DFT results

[SCAN] Hf3SnO8 (Cmmm) (remark: doubtful: it includes the strain energy of another functional's geometry): formation energy from the elements = -3.28 eV/atom
[DFT (PBEsol)] Ba4HgSnS6 (P-3m1): V/N = 28.4 Å³ per atom
[DFT (PBE)] MgCdZnTe3 (P3m1): minimum optical phonon frequency ω_min at the Γ point (imaginary modes negative) = 29.68 cm^-1
[rev-vdW-DF2] ordered Sn0.2Ge0.1Si0.7 (R3m), (0001)-plane biaxial strain: -1.5%: V/N = 23.1 Å³ per atom
[rev-vdW-DF2] W2Mo2SeTe7 (Pm), -1% uniaxial strain along [010]: maximum distance from Mo to its first-shell neighbors = 2.748 angstrom, average transverse strain = 0.190 %
[DFT (PBE)] CsLaSn2S6 (P4/mmm): calculated band gap Eg = 0.00 eV
[DFT (PBEsol)] TaNbCN (Pmm2): minimum optical phonon frequency ω_min at the Γ point (imaginary modes negative) = 166.9 cm^-1
[DFT (PBEsol)] TiTaAl2 (C2/m): average DOS within approximately ±0.4 eV of the Fermi level = 0.633 states/eV per atom
[DFT (r2SCAN)] half-Heusler TaFeSb (F-43m): calculated band gap Eg = 1.08 eV; vs expt.: band gap = 0.53 eV (room-temperature FTIR reflectance)
[DFT (r2SCAN)] zirconium germanate (P2_1): calculated Eg^dir = 3.940 eV
[DFT (LDA)] SnSi2O6 (C2), -2% uniaxial strain parallel to [100]: maximum distance from Si to its first-shell neighbors = 1.632 angstrom, average transverse strain = 0.580 %
[PBE+U] Na2FeAlF7 (Imma): largest local spin magnetic moment μ_spin = 3.780 μ_B